Calculated properties

| Compound | Symmetry | Case | Theory | Remark | Result | measured |
|---|---|---|---|---|---|---|
| Ba2SiTeSe3 | P2_1/m | - | r²SCAN | doubtful | m_h* (harmonic average over directions) 0.760 m_e | - |
| K2PdF3I | Amm2 | - | GGA-PBEsol | doubtful | m_h* (harmonic average over directions) 0.825 m_e | - |
| Li3NbO4 | I-42m | - | r²SCAN | - | m_h* (harmonic average over directions) 2.203 m_e | - |
| SrLu2HfO6 | R-3 | - | LAK | - | m_h* (harmonic average over directions) 3.302 m_e | - |
| B2ClBr5 | Pm | - | rev-vdW-DF2 | doubtful | m_h* (harmonic average over directions) 2.246 m_e | - |
| Li2AgF3 | P-3m1 | - | EV93 | doubtful | m_h* (harmonic average over directions) 3.257 m_e | - |
| CH3N3O2Se | P-1 | - | r²SCAN | - | m_h* (harmonic average over directions) 3.771 m_e | - |
| ScHSSe | Cmc2_1 | - | rev-vdW-DF2 | - | m_h* (harmonic average over directions) 0.481 m_e | - |
| CsAgF6 | R-3 | - | GGA-PBEsol | doubtful | m_h* (harmonic average over directions) 5.729 m_e | - |
| YTaO4 | Cmc21 | - | GGA-PBEsol | - | m_h* (harmonic average over directions) 2.095 m_e; isotropic shear modulus μ (Hill approximation) 71.56 GPa; Young's modulus (Voigt–Reuss–Hill average) 175.8 GPa; Voigt-Reuss-Hill Poisson ratio ν_VRH 0.229; aggregate compressional wave velocity V_P 5.363 km/s | YTaO4 (P2/c): Young's modulus 182 GPa (film, nanoindentation) |
| PoPBr | P3m1 | - | LDA (VWN) | - | m_h* (harmonic average over directions) 0.144 m_e | - |
| Hf2N2O | C2/m | biaxially strained by +1% in the (001) plane | GGA-PBEsol | - | m_h* (harmonic average over directions) 0.881 m_e; strain energy per atom 2.883 meV atom⁻¹; average in-plane stress (tensile positive) 4.114 GPa | - |
| MgScInSiO6 | R3 | lattice fixed to that of MgAlInSiO6 | mBJ | doubtful | m_h* (harmonic average over directions) 2.090 m_e | - |
| InGaSTe | Ima2 | at 4.5 GPa | LAK | - | m_h* (harmonic average over directions) 0.261 m_e | - |
| Cu2SiSe3 | Cc | biaxially strained by +1.5% in the (100) plane | GGA-PBEsol | doubtful: the gap is so narrow that the bands may be inverted | m_h* (harmonic average over directions) 0.164 m_e | - |
| Sr2CaB2Se6 | C2/m | lattice fixed to that of Ba2CaB2Se6 | N12 | - | m_h* (harmonic average over directions) 0.625 m_e | - |
| BiCN2F | Cmcm | - | MS1 | - | m_h* (harmonic average over directions) 0.607 m_e | - |
| ScSb3S3Te3 | Pm | - | rev-vdW-DF2 | doubtful: the gap is so narrow that the bands may be inverted | m_h* (harmonic average over directions) 0.141 m_e | - |
| RuO4 | C2/c | -3% biaxial strain in the (100) plane | r²SCAN+D3(BJ) | doubtful | m_h* (harmonic average over directions) 2.172 m_e | - |
| InGa2Sc3N6 | Amm2 | biaxially strained by +2% in the (001) plane | GGA-PBEsol | doubtful: the gap is so narrow that the bands may be inverted | m_h* (harmonic average over directions) 0.124 m_e | - |
| Hf2N2BrI | Pmm2 | - | DFT-LDA | doubtful | m_h* (harmonic average over directions) 0.389 m_e | - |
| fcc Ar | Fm-3m | - | LDA+SOC | doubtful | m_h* (harmonic average over directions) 3.411 m_e | - |
| La2Pd2O7 | Fd-3m | - | GGA-PBEsol | - | m_h* (harmonic average over directions) 1.672 m_e; isotropic shear modulus μ (Hill approximation) 74.14 GPa; Young's modulus (Voigt–Reuss–Hill average) 195.5 GPa; c11 255.9 GPa; c12 140.7 GPa | - |
| Ge2H6O2Se | Cmcm | - | HSE03 | doubtful | m_h* (harmonic average over directions) 1.400 m_e | - |
| In3Al5P6As2 | R3m | - | r²SCAN | - | m_h* (harmonic average over directions) 0.317 m_e | - |
| Ga2AlAsN2 | C222_1 | - | r²SCAN | doubtful | m_h* (harmonic average over directions) 0.382 m_e | - |
| Rb2LiAuH6 | I4/mmm | uniaxially strained by -1% along [100] | PBEsol+D3 | doubtful | m_h* (harmonic average over directions) 0.820 m_e | - |
| PbSrPBr | R3m | - | r²SCAN+rVV10 | - | m_h* (harmonic average over directions) 0.815 m_e | - |
| CdMgSe2 | Cmc2_1 | - | r²SCAN | - | m_h* (harmonic average over directions) 0.491 m_e | - |
| Sc5GaN6 | C2/m | biaxially strained by +2% in the (001) plane | GGA-PBEsol | doubtful: the gap is so narrow that the bands may be inverted | m_h* (harmonic average over directions) 0.400 m_e | - |
| Y2Si2S7 | C2/m | - | MGGAC | - | m_h* (harmonic average over directions) 1.069 m_e | - |
| PbCd2SSe2 | Imm2 | - | BEEF-vdW | doubtful | m_h* (harmonic average over directions) 1.341 m_e | - |